How well do first-principles methods describe C15H24CrN3 (R3)?

### Volume
| source | value | notes |
|---|---|---|
| r2SCAN+rVV10 | 8.58 Å³/atom | calculated |
| expt. | 9.09 Å³/atom | 293 K, diffraction |